Calculated properties

Formula; Symmetry; Theory; Result; experiment
BiBaKCl6; Pc, No. 7; HSE06; calculated least direct gap 4.76 eV; -
MgTlBr3; R-3, No. 148; HSE06; calculated least direct gap 4.35 eV; -
HfGeO4; I41/a; r2SCANh; "calculated least direct gap 6.18 eV; density 8.50 g/cm³; energy above competing phases -20 meV/atom"; -
TiVF6; R-3; r2SCANh; "calculated least direct gap 1.23 eV; density 3.17 g/cm³"; -
LaRbBr4; R-3m, No. 166; HSEsol; "calculated least direct gap 5.20 eV; density 4.20 g/cm³; energy above competing phases 56 meV/atom"; -
CuSrSF; P4/nmm, No. 129; HSE06; calculated least direct gap 2.88 eV; band gap = 3.1 eV
ScNaK2Cl6; Fm-3m, No. 225; HSE06; calculated least direct gap 5.53 eV; -
Bi2SeS2; P3m1, No. 156; HSE06; calculated least direct gap 1.21 eV; -
CdCa2As2; Cmc2_1, No. 36; HSE06; calculated least direct gap 1.63 eV; band gap = 1.0 eV (UV/vis absorption)
NaCsTe; P6_3/mmc, No. 194; HSE06; calculated least direct gap 2.67 eV; -
ordered Rb0.25Li0.75Br; Pmn2_1, No. 31; r2SCAN; calculated least direct gap 5.00 eV; -
LiLuTeSe; R3m; HSE06; calculated least direct gap 3.11 eV; -